DFT results

DFT-LDA gives the MgBeO2(11-20) surface (space group P3m1) (film thickness 7.5 Å) (remark: doubtful: it includes the strain energy of another functional's geometry) a surface energy of 1.16 J/m2.
DFT (PBE) predicts that a Cd substitutional on Li in K2LiAlH6 (space group R-3m) (1 in every 4 substituted) has a lattice constant a of 5.675 Å, a lattice constant c of 28.15 Å, a mean distance from the doped site to its 6 nearest neighbours of 2.233 Å and a change in volume per atom of 5.184 %.
DFT (PBEsol) gives a neutral F interstitial in 2H-SiC (space group P63mc) (48-atom cell, Si-rich) a defect formation energy of 1.85 eV.
PBE+D3(BJ) predicts that 2H-PbI2 has a volume of 41.8 Å³/atom. Experimentally, PbI2 (P-3m1) has a volume of 41.79 Å³/atom (diffraction).
DFT (r2SCAN) gives a neutral S vacancy in a sheet of Hf3S2Se2Te2 (27-atom cell) a work function of 4.66 eV.
DFT (PBEsol) gives ordered KMgSb0.5As0.5 (space group Imma) a bulk modulus of 25 GPa.
PBE0@PBE predicts that Ge3N4 (space group P31c) has a theoretical widest gap near the Fermi level of 4.124 eV and a theoretical gap between filled and empty levels of 4.124 eV.
HSE06@PBE gives the (11-20) surface of Ga3P2As (space group P3m1) (7.8 Å film) a theoretical band gap of 1.77 eV.
DFT (PBE) gives the CuPt-ordered In0.5Al0.5P(11-20) surface (film thickness 4.1 Å) a mean distance to the nearest neighbour of 2.365 Å, a distance between the film's outermost nuclei of 2.655 Å and a shortest distance between two atoms of 2.307 Å.
DFT (PBE) predicts that a Br substitutional on S in rocksalt BaS (1 in every 16 substituted) (remark: doubtful: it includes the strain energy of another functional's geometry) has a substitution energy of 0.84 eV.
PBE+D3(BJ) gives a 2D sheet of Hf3SSe5 (space group Cm) (2L) a theoretical smallest direct gap of 0.658 eV.
DFT (PBEsol) gives the ordered Sn0.25Si0.25Ge0.5(10-10) surface (space group P63mc) (14.3-Å-thick slab passivated with hydrogen) a theoretical smallest direct gap of 0.289 eV.